Zr2C (R-3m)
functional: HSEsol
calculated band gap: 0.00 eV

BaNiGa (P$\bar{6}$m2)
functional: HSEsol
calculated band gap: 0.00 eV

Sc3Ni2Hg (P4/mmm), on the lattice of Sc3Ni2Zn
functional: PBEsol
calculated band gap: 0.00 eV

In$_{2}$Al$_{5}$As$_{4}$P$_{3}$ (R3m)
functional: HSE06
calculated band gap: 1.58 eV

ReAlGe (P4/nmm)
functional: GW (G₀W₀@r2SCAN)
calculated band gap: 0.29 eV

NiZn$_{5}$ (R32)
functional: HSE06
calculated band gap: 0.00 eV

V$_{2}$MoCr (Fm$\bar{3}$m)
functional: AM05
calculated band gap: 0.00 eV

CuCd$_{2}$InSe$_{4}$ (Cm)
functional: HSE06
calculated band gap: 0.72 eV
expt.: CuCd2InSe4 (alloy, F-43m): band gap = 1.05 eV